Computed values

BaNaBO<sub>3</sub> (space group No. 12); PBE0; mean atomic volume: 14 Å3/atom; vs experiment: volume 13.51 Å³/atom (diffraction)
Na<sub>2</sub>KP (space group No. 59); LAK; density: 1.76 g/cc; E<sub>hull</sub> (compound itself excluded from the hull): 25 meV per atom
Cs2CeI6 (space group Fm-3m); DFT (r2SCAN); mean atomic volume: 49 Å3/atom
delafossite TaCuN<sub>2</sub>; hybrid DFT (HSE06); calculated direct band gap: 1.74 eV